First-principles data

formula; symmetry; case; theory; remark; result; measured
ReMoO₆; Pmm2; -3% axial strain in the [010] direction; PBEsol; -; "a 3.773 Å; length of lattice vector b 7.320 Å; lattice parameter c 3.840 Å; ρ 5.920 g/cc; average nearest-neighbour interatomic distance 1.824 Å; distance from molybdenum to the closest atom in its first coordination shell 1.747 Å"; -
tin diselenide; -; two-dimensional structure, under an in-plane biaxial strain of -1.5%; PBE; -; "strain energy E_s 4.807 meV/atom; mean in-plane 2D stress (positive = tensile) -1.207 N/m"; -
L10 NiZn; P4/mmm; +3% biaxial strain in the (001) plane; PBEsol; without LO-TO splitting; highest phonon wavenumber at q = 0 (without LO–TO splitting) 273 cm-1; -
matlockite-type BaFBr; P4/nmm; -; GW (G₀W₀@PBE); -; theoretical min. direct gap 7.288 eV; optical gap = 7.6 eV (excitation spectrum threshold)
cubic LaAlO3; Pm-3m; at 2 GPa; PBE; doubtful: it includes the strain energy of another functional's geometry; enthalpy relative to the Imma phase 5.480 meV/atom; -
Cd₂Zn₂S₃Se; P3m1; -; PBEsol; -; Debye temperature (elastic) 254.8 K; -
CaTlScN₂; R3m; -; PET-MAD-S 1.6 (machine-learned potential); -; cell volume per atom 16 A^3/atom; -
1T-TiTe2; P-3m1; -; PBE+D3(BJ); -; "electronic DOS in a window of about ±0.2 eV centered on the Fermi energy 0.477 states/eV per atom; avg. Fermi velocity v_F 4.596 10⁵ m/s"; -
TaMoS4; P-6m2; at 0.5 GPa; optB88-vdW; -; cell volume per atom 19 A^3/atom; -
Sc₂Bi₂AsCl; P3m1; lattice fixed to that of Lu₂Bi₂AsCl; optB88-vdW; -; electronic DOS in a window of about ±0.4 eV centered on the Fermi energy 0.757 states/eV per atom; -
gallium oxide; Pbcn; -; LDA; -; theoretical min. direct gap 2.632 eV; Ga2O3 (β, C2/m): smallest direct gap = 4.9 eV (ARPES)
L21 AuAgZn₂; -; under biaxial strain of +0.8% in the (001) plane; PBEsol; -; cell volume per atom 15 A^3/atom; unstrained AuAgZn2 (Fm-3m): volume = 15.60 Å³/atom (diffraction)